We ran DFT (r2SCAN) on rhombohedral SnSiO3 (R-3, no. 148) and found that its lowest optical phonon at the zone centre (negative if imaginary) is 122.5 cm⁻¹, its mean lattice thermal conductivity at 300 K is 20.58 W/(m K), its lattice thermal conductivity across the c axis at 300 K is 30.02 W/(m K), its lattice thermal conductivity along the c axis at 300 K is 1.694 W/(m K) and its mean lattice thermal conductivity at 300 K with a single isotope of each element is 21.26 W/(m K).
We ran hybrid DFT (HSE06) on BaCoF6 (R-3m) and found that its lowest optical phonon at the zone centre (negative if imaginary) is 22.06 cm⁻¹.
We ran SevenNet-l3i5 (machine-learned potential) on Na2Se5 (C2/m) and found that its lowest optical phonon at the zone centre (negative if imaginary) is -77.49 cm⁻¹.
When monoclinic Zn3Al (C2/m, no. 12) ((010) plane strained biaxially by +1%) is calculated with DFT (PBEsol), the lowest optical phonon at the zone centre (negative if imaginary) is 80.15 cm⁻¹.
We ran DFT (r2SCAN) on tetragonal CaSn2As (P4/mmm, no. 123) and found that its lowest optical phonon at the zone centre (negative if imaginary) is 23.02 cm⁻¹.
When Sc3In3BN7 (R3m) is calculated with DFT (r2SCAN), the lowest optical phonon at the zone centre (negative if imaginary) is -627.4 cm⁻¹.
When trigonal SrBi2S6 (P-31m, no. 162) (+1% [1-100] uniaxial strain) is calculated with SevenNet-l3i5 (machine-learned potential), the lowest optical phonon at the zone centre (negative if imaginary) is 49.92 cm⁻¹.
We ran hybrid DFT (HSE06) on FeNi7 (Fm-3m) (on the lattice of FePd7) and found that its lowest optical phonon at the zone centre (negative if imaginary) is 77.43 cm⁻¹.
When tetragonal AgTlI2 (I4/mcm, no. 140) (4 GPa) is calculated with DFT (r2SCAN), the lowest optical phonon at the zone centre (negative if imaginary) is 27.77 cm⁻¹, the mean lattice thermal conductivity at 300 K is 0.506 W/(m K), the lattice thermal conductivity across the c axis at 300 K is 0.492 W/(m K), the lattice thermal conductivity along the c axis at 300 K is 0.534 W/(m K) and the mean lattice thermal conductivity at 300 K with a single isotope of each element is 0.506 W/(m K). In experiments on AgTlI2 (I4/mcm) at ambient pressure, the thermal conductivity is 0.25 W/(m K) (polycrystal, 300 K).
We ran DFT (PBEsol) on tetragonal ZrHfPt (P4/nmm, no. 129) (constrained to the ZrTiPt lattice) and found that its lowest optical phonon at the zone centre (negative if imaginary) is 86.85 cm⁻¹.
We ran DFT (PBEsol) on orthorhombic HfTaNb2C4 (Cmmm, no. 65) and found that its lowest optical phonon at the zone centre (negative if imaginary) is 99.13 cm⁻¹, its electron-phonon coupling constant λ is 0.660 and its electrons' mean free path at 300 K is 5.011 nm.
When tetragonal VNb2 (I4/mmm, no. 139) is calculated with rev-vdW-DF2, the lowest optical phonon at the zone centre (negative if imaginary) is 169.7 cm⁻¹.
We ran r2SCAN+D3(BJ) on orthorhombic fluorine (Fmmm, no. 69) (1 GPa) and found that its lowest optical phonon at the zone centre (negative if imaginary) is -72.47 cm⁻¹.
We ran hybrid DFT (HSE06) on Tl2GeClBr3 (Immm) and found that its lowest optical phonon at the zone centre (negative if imaginary) is -128.3 cm⁻¹.
When KAgO2 (C2/c) is calculated with DFT (PBEsol), the lowest optical phonon at the zone centre (negative if imaginary) is 95.05 cm⁻¹, the mean electronic relative permittivity is 3.842 and the long-wavelength refractive index (mean over directions) is 1.960.
When tetragonal Ni4AgAl5 (P4/mmm, no. 123) is calculated with DFT (PBEsol), the lowest optical phonon at the zone centre (negative if imaginary) is 68.02 cm⁻¹, the resistivity from phonons at 300 K (in the basal plane) is 6.595 μΩ cm, the resistivity from phonons at 300 K (along c) is 9.054 μΩ cm, the electron-phonon coupling constant λ is 0.283 and the electrons' mean free path at 300 K is 16.69 nm.
We ran DFT (PBEsol) on Au3TaS3Te (R3m) and found that its lowest optical phonon at the zone centre (negative if imaginary) is 30.95 cm⁻¹.
When triclinic ZnIn2S2Se2 (P1, no. 1) (4 GPa) is calculated with DFT (r2SCAN), the lowest optical phonon at the zone centre (negative if imaginary) is 72.92 cm⁻¹.
We ran hybrid DFT (HSE06) on tetragonal YFe2Ga2C (P4/mmm, no. 123) ((001) plane strained biaxially by -3%) and found that its lowest optical phonon at the zone centre (negative if imaginary) is 129.8 cm⁻¹.
We ran MACE-MPA-0 (machine-learned potential) on TiGaB (P-6m2) (+1% biaxial strain in the (0001) plane) and found that its lowest optical phonon at the zone centre (negative if imaginary) is 147.0 cm⁻¹.
When triclinic HgTlAlSeTe3 (P1, no. 1) is calculated with DFT (r2SCAN), the lowest optical phonon at the zone centre (negative if imaginary) is 34.42 cm⁻¹.
When rhombohedral ordered Mg0.8Zn0.2O (R3m, no. 160) is calculated with DFT (r2SCAN), the lowest optical phonon at the zone centre (negative if imaginary) is 74.14 cm⁻¹.
We ran DFT (PBEsol) on rhombohedral MoPd3 (R-3m, no. 166) (+4.5% shear, axes [1-100] and [11-20]) and found that its lowest optical phonon at the zone centre (negative if imaginary) is 71.24 cm⁻¹.
When rhombohedral TaZrMoP3 (R3, no. 146) is calculated with PET-OMAD-S (machine-learned potential), the lowest optical phonon at the zone centre (negative if imaginary) is 154.0 cm⁻¹.